Calculated properties

Q: What does r2SCAN+D3(BJ) give for VBrCl (Cm)?
A: The computed max. energy gap near E_F is 2.257 eV and the computed HOMO-LUMO energy gap ΔE_HL is 2.257 eV.

Task: estimate the HSE06@PBE result for Hg replacing Cd in Sr3CdF8 (Pm-3m) (1 in 4).
Answer: computed max. energy gap near E_F 5.905 eV and computed HOMO-LUMO energy gap ΔE_HL 5.905 eV

Q: What does r²SCAN give for a neutral Ti interstitial in zinc-blende TiC (F-43m) (54-atom cell)?
A: The computed max. energy gap near E_F is 0.219 eV and the computed HOMO-LUMO energy gap ΔE_HL is 0.000 eV.

Q: What does DFT-LDA give for a neutral Rh vacancy in MgZnRh4O8 (F-43m) (28-atom cell)?
A: The computed max. energy gap near E_F is 0.304 eV and the computed HOMO-LUMO energy gap ΔE_HL is 0.000 eV.

Q: What does DFT-LDA give for a neutral K vacancy in K2CaC2O6 (R-3m) (33-atom cell) (remark: doubtful: the moment doesn't fit the electron count, so bands are partly filled on this k-mesh)?
A: The computed max. energy gap near E_F is 4.352 eV and the computed HOMO-LUMO energy gap ΔE_HL is 0.000 eV.

Q: What does DFT-LDA give for hexagonal MoTe2 (under -2% of biaxial strain in the (0001) plane)?
A: The computed max. energy gap near E_F is 0.645 eV and the computed HOMO-LUMO energy gap ΔE_HL is 0.645 eV.
Experimentally, unstrained MoTe2 (2H, P63/mmc) has a band gap of 1.0 eV (indirect, bulk).

Q: What does GGA-PBEsol give for a neutral Ba vacancy in Ba2ZrSnO6 (P4/mmm) (30-atom cell) (remark: doubtful: the moment doesn't fit the electron count, so bands are partly filled on this k-mesh)?
A: The computed max. energy gap near E_F is 3.349 eV and the computed HOMO-LUMO energy gap ΔE_HL is 0.000 eV.
In the lab, undoped BaZr0.5Sn0.5O3 (alloy, Pm-3m) shows a band gap of 4.2 eV (UV-vis diffuse reflectance at room temperature).

Task: estimate the HSE06@PBE result for a neutral Te vacancy (next to 3 Cd and 1 Zn) in CdZnTe2 (R3m) (28-atom cell).
Answer: computed max. energy gap near E_F 1.842 eV and computed HOMO-LUMO energy gap ΔE_HL 1.842 eV

Task: estimate the PBE0 result for Y4Ta2Nb2O15N (P1) (remark: doubtful).
Answer: computed max. energy gap near E_F 3.109 eV

Task: estimate the GGA-PBEsol result for Y2CoAgSb2 (R3m).
Answer: computed max. energy gap near E_F 0.436 eV and computed HOMO-LUMO energy gap ΔE_HL 0.436 eV

Task: estimate the HSE06@PBE result for a neutral Mg antisite on the Ge site in MgGe2Br6 (P-3m1) (36-atom cell).
Answer: computed max. energy gap near E_F 3.300 eV and computed HOMO-LUMO energy gap ΔE_HL 3.300 eV

Task: estimate the GGA-PBE result for a neutral W-on-Mo antisite in WMoS2Te2 (P3m1) (24-atom cell).
Answer: computed max. energy gap near E_F 0.415 eV and computed HOMO-LUMO energy gap ΔE_HL 0.415 eV

Q: What does PBE0 give for C substituting for N in wurtzite AlN (P63mc) (1 in 18)?
A: The computed max. energy gap near E_F is 3.318 eV, the computed HOMO-LUMO energy gap ΔE_HL is 2.280 eV, the total spin moment m_s of the cell is 1 Bohr magnetons and the maximum site-projected spin moment is 0.316 Bohr magnetons.
When undoped AlN (hexagonal, P63mc) is measured, the band gap is 6.0 eV.

Q: What does PBE0@PBE give for C substituting for N (site 4 of 4) in alpha-Si3N4 (P31c) (1 in 16) (remark: doubtful)?
A: The computed max. energy gap near E_F is 3.288 eV.
Measurements on undoped Si3N4 (P31c) find an optical gap of 5.6 eV (powder, diffuse reflectance edge).

Q: What does HSEsol give for K substituting for Cs in Cs2MnTe2 (C2/c) (1 in 12)?
A: The computed max. energy gap near E_F is 2.917 eV, the computed HOMO-LUMO energy gap ΔE_HL is 2.917 eV, the total spin moment m_s of the cell is 0.000 Bohr magnetons and the maximum site-projected spin moment is 4.420 Bohr magnetons.

Task: estimate the PBE0@PBE result for a neutral S vacancy (site 6 of 6) in Mg2CdZn3S6 (P3m1) (36-atom cell).
Answer: computed max. energy gap near E_F 3.093 eV and computed HOMO-LUMO energy gap ΔE_HL 3.093 eV